{"formula": "HfV2O6", "sg": "Pbcn", "xc": "r²SCANh", "volume per atom [Å³/atom]": 10.1}
{"formula": "K2AuSb", "sg": "Cmcm", "xc": "r²SCAN+rVV10", "volume per atom [Å³/atom]": 33.0}
{"formula": "monoclinic ZrNF", "sg": "P2_1/c", "xc": "DFT (r2SCAN)", "volume per atom [Å³/atom]": 12.7}
{"formula": "orthorhombic SiS", "sg": "Cmc2_1", "xc": "r²SCAN+rVV10", "volume per atom [Å³/atom]": 22.1}
{"formula": "monoclinic Zn16Si16Sb31O", "sg": "C2", "xc": "HSEsol", "volume per atom [Å³/atom]": 26.7}
{"formula": "hexagonal Cu7Si", "sg": "P-6m2", "xc": "r²SCAN+rVV10", "volume per atom [Å³/atom]": 11.4}
{"formula": "cubic In8BiAs7", "sg": "F-43m", "xc": "r²SCAN+rVV10", "volume per atom [Å³/atom]": 29.2}
{"formula": "orthorhombic CeYbSe3", "sg": "Cmcm", "observed": "volume 25.98 Å³/atom (diffraction)", "xc": "r²SCAN+rVV10", "volume per atom [Å³/atom]": 26.1}